Simulation summary

With PET-OMAD-S (machine-learned potential), we obtain for Ti2WZr2C5 [R-3m, no. 166] a volume of 11.0 Å³ per atom.

With SCAN, we obtain for Pd2AuAgSn4 [P-3m1] (+1.5% uniaxial strain along [0001]) a volume of 21.0 Å³ per atom.

With SevenNet-0 (machine-learned potential), we obtain for TaP [Cmcm] (remark: doubtful: it relaxed to a cell whose proportions differ from the given one's by over 8%) a volume of 15.4 Å³ per atom.

With DFT-PBEsol, we obtain for Pu2O2S [P-3m1] (+0.8% uniaxial strain along [0001]) a volume of 16.5 Å³ per atom. Experimentally, unstrained Pu2O2S (P-3m1) has a volume of 18.13 Å³/atom (diffraction).

With DFT-PBEsol, we obtain for NbGaF8 [Cmmm, no. 65] a volume of 13.1 Å³ per atom.

Calculations on Pt5Fe [P4/mmm, no. 123] with EAM (force field) yield a volume of 14.3 Å³ per atom.

Calculations on SrHOCl [C2/m] with DFT-PBEsol yield a volume of 18.2 Å³ per atom.

With MS-PBEl, we obtain for InPd2Hf [P4/mmm, no. 123] a volume of 17.9 Å³ per atom.

With r²SCAN+D3(BJ), we obtain for α-arsenic(III) telluride (+1% uniaxial strain parallel to [001]) a volume of 29.2 Å³ per atom. In experiments on unstrained As2Te3 (C2/m), the volume is 28.47 Å³/atom (diffraction).

Calculations on CuGeP2 [Ama2, no. 40] with DFT (r2SCAN) yield a volume of 18.5 Å³ per atom.

With EAM (force field), we obtain for W2TiTa [P4/mmm, no. 123] a volume of 16.7 Å³ per atom.

Calculations on CZGS [Ama2, no. 40] (-3% biaxial strain parallel to (001)) with DFT (r2SCAN) yield a volume of 18.1 Å³ per atom.

Calculations on PbHgS2 [P-4m2, no. 115] with DFT (LDA) yield a volume of 28.7 Å³ per atom.

With PET-OMAD-S+D3(BJ) (machine-learned potential), we obtain for Al5GaP4As2 [Cm, no. 8] (-1% biaxial strain parallel to (001)) a volume of 20.4 Å³ per atom.

With DFT (r2SCAN), we obtain for NiNb3O8 [Cm, no. 8] a volume of 13.1 Å³ per atom.

With DFT (r2SCAN), we obtain for MgHfPt4Ga2 [Amm2] a volume of 16.3 Å³ per atom.

Calculations on Cu2CaO3 [Pmmn, no. 59] with DFT-PBEsol yield a volume of 12.1 Å³ per atom.

Calculations on YBiO4 [I41/amd] (-1.6% biaxial strain in the (001) plane) with PET-OMat-S (machine-learned potential) yield a volume of 15.8 Å³ per atom.

With r²SCAN+rVV10, we obtain for B3AlP3As [Pmm2, no. 25] a volume of 14.0 Å³ per atom.

With DFT (r2SCAN), we obtain for Ga2Ti2Fe [P4/mbm, no. 127] (-1.5% biaxial strain parallel to (001)) (remark: doubtful) a volume of 15.0 Å³ per atom.

With MACE-MPA-0 (machine-learned potential), we obtain for Pt3Nb [I4/mmm, no. 139] a volume of 16.0 Å³ per atom. When Pt3Nb (P21/m) is measured, the volume is 15.35 Å³/atom (diffraction).

With DFT (r2SCAN), we obtain for SnNiCu2 [P4/mmm, no. 123] (-4.5% uniaxial strain parallel to [110]) a volume of 13.2 Å³ per atom. In experiments on unstrained SnNiCu2 (Fm-3m), the volume is 13.26 Å³/atom (diffraction).

With HISS, we obtain for Ga4Mn [Im-3m, no. 229] (remark: not the ground state; doubtful) a volume of 18.6 Å³ per atom.

With SevenNet-l3i5 (machine-learned potential), we obtain for Ga5Zr3 [Pmmm, no. 47] (remark: doubtful: it relaxed to a cell whose proportions differ from the given one's by over 8%) a volume of 18.4 Å³ per atom.

Calculations on Hg3Cd5S8 [P3m1, no. 156] (-0.8% biaxial strain parallel to (11-20)) with PET-OMat-S+D3(BJ) (machine-learned potential) yield a volume of 25.3 Å³ per atom.

With DFT (r2SCAN), we obtain for TaMoTiC3 [P3m1, no. 156] a volume of 10.6 Å³ per atom.

Calculations on GaNi2Co [P4/mmm, no. 123] (-2% biaxial strain parallel to (001)) with TM yield a volume of 11.0 Å³ per atom.

With DFT (r2SCAN), we obtain for LaCsS2 [R-3m, no. 166] (-0.8% biaxial strain parallel to (11-20)) a volume of 32.5 Å³ per atom.

With BEEF-vdW, we obtain for Zn4CdSe4Te [R3m, no. 160] a volume of 26.5 Å³ per atom.

Calculations on Ag2AsPO6 [C2/m, no. 12] with DFT-PBEsol yield a volume of 12.1 Å³ per atom.

With rev-vdW-DF2, we obtain for arsenous chloride [R-3, no. 148] (at 4 GPa) a volume of 22.5 Å³ per atom.

Calculations on TaSi5CGe5 [P3m1, no. 156] with DFT-PBEsol yield a volume of 19.6 Å³ per atom.